Calculated properties

hybrid DFT (HSE06) gives K2ZrTaO6 [Fm-3m] a D(E) averaged from about 0.4 eV below to about 0.4 eV above EF of 0.392 states/eV per atom.

DFT (PBEsol) predicts that a neutral Va_Mg center in MgZn3O4 [I4/mmm] (calculated in a cell of 40 atoms) (remark: doubtful) has a cell spin magnetic moment of 0.118 Bohr magnetons and a maximum spin magnetic moment on a single atom of 0.013 Bohr magnetons.

DFT (PBEsol) predicts that RbLaSe2 [R-3m] has a volume of 33.0 Å³/atom. As measured, it has a volume of 33.60 Å³/atom (153 K, diffraction).

PET-MAD-S 1.6 (machine-learned potential) predicts that Ca3Sn [P6_3/mmc] has a stiffness matrix element C44 of 22.31 GPa, an isotropic Poisson ratio (VRH) of 0.221, a polycrystalline longitudinal sound velocity of 4.251 km/s, a shear sound speed (polycrystalline) of 2.543 km/s and a Debye temperature ΘD from the average sound velocity of 266.2 K.

r²SCAN+rVV10 predicts that a Be_Fe center in L12 Fe3Ge (sublattice concentration 1/24) (remark: doubtful: it includes the strain energy of another functional's geometry) has a substitution energy of 0.43 eV.

DFT (r2SCAN) gives In3B2PAs4 [Imm2] an a of 3.809 Å, a lattice parameter b of 3.840 Å, a unit-cell edge length c of 29.23 Å, a mass density of 5.412 g/cm³, an average distance from each atom to its closest neighbor of 2.337 Å and a shortest nearest-neighbor distance of 2.166 Å.

DFT (PBEsol) predicts that a sheet of Sn3Se2S4 has a formation enthalpy of -0.39 eV per atom.

PET-OMat-S (machine-learned potential) predicts that PbSn2ZnSe4 [P2/m] has a volume of 26.4 Å³/atom.

hybrid DFT (HSE06) predicts that a neutral Sn-on-Bi antisite in In9SnBi2 [P4/mmm] (24-atom cell, from the pure elements) (remark: doubtful: it includes the strain energy of another functional's geometry) has a defect formation energy of 0.09 eV.

r²SCAN+SOC gives a (111) film of NbW (about 7 Å thick) a D(E) averaged from about 0.2 eV below to about 0.2 eV above EF of 0.958 states/eV per atom.

DFT (r2SCAN) predicts that Sc5IrPt4 [P4/mmm] has a D(E) averaged from about 0.2 eV below to about 0.2 eV above EF of 0.521 states/eV per atom.

DFT (PBEsol) predicts that Pd4AgZn5 [P4/mmm] has a D(E) averaged from about 0.4 eV below to about 0.4 eV above EF of 0.266 states/eV per atom.

MACE-MPA-0 (machine-learned potential) gives the (10-10) MnNi3Zn2 surface [P-3m1] (t_film = 10.4 Å) a surface energy per unit area of 1.84 J/m2.

SG4 predicts that a neutral Va_Ir center in WMoRuIr [Pmmm] (calculated in a cell of 32 atoms) has a D(E) averaged from about 0.4 eV below to about 0.4 eV above EF of 0.787 states/eV per atom.

DFT (LDA) predicts that WPd12Sn3 [P4/mmm] has a D(E) averaged from about 0.4 eV below to about 0.4 eV above EF of 0.518 states/eV per atom.

DFT (r2SCAN) gives Zr5TeS3 [Cm] a formation enthalpy of -1.33 eV per atom.